Computed values

With r2SCAN, we obtain for orthorhombic KTlSeS in Ima2 (+2.25% uniaxial strain along [010]) an atomic volume of 28.5 Å³/atom.
With vdW-DF-cx, we obtain for trigonal Sr$_2$NH in P$\bar{3}$m1 an atomic volume of 19.3 Å³/atom.
Calculations on rhombohedral Ti$_2$Fe$_3$P$_2$ in R3m with r²SCAN-L yield an atomic volume of 12.0 Å³/atom.
Calculations on LiScIrSb in F-43m with MS2 yield an atomic volume of 16.3 Å³/atom.
With r²SCAN0, we obtain for Ca2HgP2 in I4/mmm an atomic volume of 27.3 Å³/atom.
With LDA, we obtain for monoclinic ordered Cd$_{0.25}$Hg$_{0.75}$O in Pm (+1% biaxial strain in the (010) plane) an atomic volume of 14.9 Å³/atom.
With HSE06, we obtain for trigonal BaPb$_2$Te$_3$ in P$\bar{3}$m1 an atomic volume of 37.6 Å³/atom.
With LDA, we obtain for Pt5RuGe2Si in Amm2 an atomic volume of 14.7 Å³/atom.
Calculations on CaMgZn2In in I-4m2 with HSE06 yield an atomic volume of 22.8 Å³/atom.
Calculations on tetragonal ZnAu$_2$Al in P4/mmm with r2SCAN yield an atomic volume of 15.8 Å³/atom.
Calculations on hexagonal PtNi$_5$ in P$\bar{6}$m2 (+1.5% biaxial strain in the (0001) plane) with PET-OMat-S (machine-learned potential) yield an atomic volume of 12.1 Å³/atom.
Calculations on 1T-HfS$_2$ with r²SCAN+rVV10 yield an atomic volume of 22.2 Å³/atom.
Calculations on Ta3NbW4 in Cmmm with r²SCAN+D3(BJ)-ATM yield an atomic volume of 16.7 Å³/atom.
With PBEsol, we obtain for triclinic Sr$_2$Al$_2$Si$_2$PN$_5$ in P1 an atomic volume of 13.7 Å³/atom.
Experiment gives HfSi2 (Cmcm) a volume of 16.23 Å³/atom (diffraction). Calculations on hexagonal HfSi$_2$ in P6$_2$22 with PBEsol yield an atomic volume of 15.8 Å³/atom.
With r²SCAN+SOC, we obtain for HfTiNb8 in Cmmm an atomic volume of 18.3 Å³/atom.
Calculations on monoclinic InAl$_3$N$_3$P in Pm with SevenNet-0+D3(BJ) (machine-learned potential) yield an atomic volume of 13.8 Å³/atom.
With CHGNet 0.3.0 (machine-learned potential), we obtain for trigonal CoNiCuSn$_2$ in P3m1 (-2% biaxial strain in the (11-20) plane) an atomic volume of 15.9 Å³/atom.
With PBEsol+D3(BJ), we obtain for cubic ordered Cd$_{0.75}$Hg$_{0.25}$S in P$\bar{4}$3m an atomic volume of 24.1 Å³/atom.
Calculations on rhombohedral CsK$_3$BeBi$_2$ in R3m with HSE06 yield an atomic volume of 45.3 Å³/atom.
Calculations on monoclinic Cu$_2$CdSiTeS$_3$ in Cm with MACE-MPA-0+D3(BJ) (machine-learned potential) yield an atomic volume of 20.8 Å³/atom.
In experiments on VPt (P4/mmm), the volume is 14.08 Å³/atom (diffraction). With PBEsol, we obtain for tetragonal VPt in P4/mmm an atomic volume of 13.7 Å³/atom.
With HSE06, we obtain for tetragonal Zr$_3$TaV$_4$Ge$_4$ in I4mm an atomic volume of 16.2 Å³/atom.
Measurements on SnS (Pnma) find a volume of 24.54 Å³/atom (diffraction). With LDA, we obtain for α-SnS in Pnma (remark: doubtful: it relaxed to a cell whose proportions differ from the given one's by over 8%) an atomic volume of 22.9 Å³/atom.
With r2SCAN, we obtain for rhombohedral MgBeZn$_2$Te$_4$ in R3m (-1.6% biaxial strain in the (10-10) plane) an atomic volume of 27.8 Å³/atom.
Experiment gives Mg4P6N12S (I-43m) a volume of 12.37 Å³/atom (diffraction). Calculations on sodalite-type Mg$_4$P$_6$N$_{12}$S with HSE06 yield an atomic volume of 12.3 Å³/atom.
Calculations on tetragonal TaWGeSi$_3$ in P4mm (-1.6% biaxial strain in the (100) plane) with PBEsol yield an atomic volume of 14.0 Å³/atom.
Calculations on trigonal HfTa$_3$CN$_3$ in P3m1 with r2SCAN yield an atomic volume of 10.9 Å³/atom.
Calculations on monoclinic ZnPb$_5$Se$_6$ in C2/m with MACE-MPA-0 (machine-learned potential) yield an atomic volume of 28.4 Å³/atom.
With rVV10, we obtain for orthorhombic Ti$_3$TeSe in Cmcm an atomic volume of 21.3 Å³/atom.
With vdW-DF2, we obtain for MgB2O4 in C2/c an atomic volume of 8.2 Å³/atom.
With WC, we obtain for BaSrAuAg in F-43m an atomic volume of 28.1 Å³/atom.